NiV$_2$ (space group Fmmm, orthorhombic) | HISS | atomic volume 11.8 Å³/atom
Ge$_4$S$_5$Se$_3$ (space group Pm, monoclinic) | HSE06+D3(BJ) | atomic volume 19.8 Å³/atom
Y6C3Se2S (space group C2/m) | r2SCAN+D3(BJ)-ATM | atomic volume 19.6 Å³/atom
ZnCaGe (space group P4/nmm, tetragonal) | PET-OMAD-S (machine-learned potential) | atomic volume 20.3 Å³/atom
InSc$_4$C$_2$S (space group P-6m2, hexagonal) | LAK | atomic volume 17.6 Å³/atom
chalcopyrite-type zinc tin phosphide, external pressure of 1 GPa | PET-OMat-S (machine-learned potential) | atomic volume 22.9 Å³/atom
WSc$_6$O$_{12}$ (space group R-3, rhombohedral) | hybrid DFT (HSE06) | atomic volume 11.3 Å³/atom [measured: volume = 11.66 Å³/atom (diffraction)]
In3AlPAs3 (space group Pmm2) | DFT (PBEsol) | atomic volume 26.0 Å³/atom
Al$_2$In$_2$N$_3$As (space group Pmm2, orthorhombic) | DFT (LDA) | atomic volume 15.0 Å³/atom
Al7P2AsSb4 (space group R3m) | PET-OMAD-S (machine-learned potential) | atomic volume 25.5 Å³/atom
SnHfSe$_2$Te$_2$ (space group P-3m1, trigonal) | rVV10 | atomic volume 29.2 Å³/atom
AlZnNiZr (space group P-6m2, hexagonal) | DFT (PBEsol) | atomic volume 15.2 Å³/atom
HgY (space group Pm-3m) | PET-OMAD-S (machine-learned potential) | atomic volume 24.6 Å³/atom [measured: volume = 24.92 Å³/atom (diffraction)]
HgCd$_2$MgTe$_4$ (space group P-42m, tetragonal), external pressure of 4 GPa | DFT (r2SCAN) | atomic volume 32.1 Å³/atom
CaHfSi2O7 (space group C2) | SevenNet-0+D3(BJ) (machine-learned potential) | atomic volume 12.4 Å³/atom
Zn$_2$PbBeS$_4$ (space group I-42m, tetragonal) | WC | atomic volume 20.4 Å³/atom
TiP-type zirconium monoarsenide, external pressure of 2.5 GPa | DFT (r2SCAN) | atomic volume 20.1 Å³/atom [measured: ZrAs (P63/mmc) at ambient pressure: volume = 20.16 Å³/atom (diffraction)]
beta-Y$_2$NCl$_3$ (space group C2/m, monoclinic) | PET-OMAD-S (machine-learned potential) | atomic volume 22.1 Å³/atom [measured: volume = 21.86 Å³/atom (diffraction)]
V$_2$Ag$_2$MgBaO$_8$ (space group P-3, trigonal) | DFT (r2SCAN) | atomic volume 13.5 Å³/atom
NbMg$_5$O$_6$ (space group C2/m, monoclinic) | HISS | atomic volume 9.7 Å³/atom
AuNa$_3$Te$_2$ (space group R-3c, rhombohedral) | WC | atomic volume 30.9 Å³/atom
In$_2$PAs (space group P3m1, trigonal) | DFT (LDA) | atomic volume 26.2 Å³/atom
In$_3$CuSb$_2$Te$_2$ (space group P-4m2, tetragonal), -3% strain applied along the [100] axis | rev-vdW-DF2 (remark: doubtful: the cell isn't fully relaxed) | atomic volume 33.7 Å³/atom
Al$_7$Pd$_5$ (space group I4mm, tetragonal) | HSE03 | atomic volume 16.6 Å³/atom